Calculated properties

Calculations on Cu2S3Si (Cmc2_1) (-1% biaxial strain in the (001) plane) with HSE06 yield a longest Si bond length in the first coordination shell of 2.244 Å and a lattice strain perpendicular to the (001) planes of 0.571 %.

With HSE06, we obtain for Pb2Sn3HgS6 (Cm) a calculated minimum direct energy gap of 1.171 eV.

With r²SCAN, we obtain for Al4GaP5 (I-4m2) a calculated minimum direct energy gap of 2.008 eV.

Calculations on Br3H2 (Fdd2) with HISS yield a calculated band gap of 0.0 eV.

Measurements on ZnSiN2 (Pna21) find a = 5.246, b = 6.28, c = 5.022 Å (powder XRD, on the paper's own axes). Calculations on orthorhombic zinc silicon nitride with r²SCAN yield an a-axis lattice constant of 5.235 Å, a unit-cell parameter b of 6.253 Å, a c lattice constant of 5.022 Å, a D_calc of 4.908 g/cm3 and an average nearest-neighbour interatomic distance of 1.812 Å.

Calculations on VCo3Al2 (P4/mmm) with r²SCAN (remark: without LO-TO splitting) yield a highest optical phonon frequency at Γ of 363 cm-1.

With r²SCAN, we obtain for Sn7S2Se2Te3 (C2/m) a lowest ω_opt(Γ) (< 0 if imaginary) of -70.90 cm-1.

With rev-vdW-DF2, we obtain for Ag2CuAl3 (Cmmm) an atomic volume of 16 Å³/atom.

With r²SCAN, we obtain for Be2HgS4Zn (P-42m) (-1% biaxial strain in the (001) plane) a lowest ω_opt(Γ) (< 0 if imaginary) of 67.82 cm-1, an average high-frequency dielectric constant of 5.932, a static refractive index n(0) averaged over directions of 2.436 and a n_e − n_o of 0.085.

Calculations on C5Cr4 (I4/m) with SCAN (remark: doubtful: it includes the strain energy of another functional's geometry) yield a formation energy per atom of 0.5 eV per atom.

With PBEsol, we obtain for Hf3C2 (P-3m1) a formation energy per atom of -0.8 eV per atom.

With r²SCAN, we obtain for AgAsNa2Se4 (I-4) a lowest ω_opt(Γ) (< 0 if imaginary) of 24.30 cm-1.